First-principles data

| Compound | Space group | Case | Method | Remark | Result | measured |
|---|---|---|---|---|---|---|
| MnGe | Pm-3m | on the lattice of MnSi | SCAN | - | net magnetic moment μ 0.41 μB per atom | unstrained MnGe (cubic B20 (FeSi type), P213): saturation moment per atom 1 μB (ceramic, high-field magnetisation) |
| TaAgGa2 | P4/mmm, No. 123 | - | GGA-PBEsol | - | Θ_D (elastic) 302.1 K | - |
| Rh5Fe | P4/mmm | - | LDA | not the ground state | DOS within ~0.2 eV of E_F 1.289 states/eV per atom; spin polarisation near the Fermi level 4.21 %; max. atomic spin moment m_s 2.334 μ_B | - |
| AgAlS2 | P4_2/m, No. 84 | - | GGA-PBEsol | - | Θ_D (elastic) 150.9 K | - |
| Ge3H12AlN | R3m, No. 160 | - | rVV10 | - | lowest zone-center optical phonon frequency (negative if imaginary) -50.84 cm^-1 | - |
| La2Rh3Ag | R-3m, No. 166 | - | LDA | doubtful: it includes the strain energy of another functional's geometry | ΔH_f -0.52 eV/atom | - |
| LaAu2ZnIn | P4/nmm | - | MACE-MPA-0 (machine-learned potential) | doubtful: it relaxed to a cell whose proportions differ from the given one's by over 8% | ΔH_f -0.54 eV/atom | - |
| TaIrCuIn | F-43m | - | PET-OMat-S (machine-learned potential) | - | lowest zone-center optical phonon frequency (negative if imaginary) 95.03 cm^-1 | - |
| TiTaNiSi5 | P4/mmm, No. 123 | - | TM | doubtful: it includes the strain energy of another functional's geometry | ΔH_f -0.31 eV/atom | - |
| Mg3Zn3Se5Te | P3m1, No. 156 | - | r²SCAN | - | bulk modulus K 54 GPa | - |
| YGa12 | Fm-3m | - | PET-MAD-S 1.6 (machine-learned potential) | - | lowest zone-center optical phonon frequency (negative if imaginary) 23.98 cm^-1 | - |
| CuH4WNTe4 | I-4, No. 82 | - | rev-vdW-DF2 | - | ΔH_f -0.08 eV/atom | - |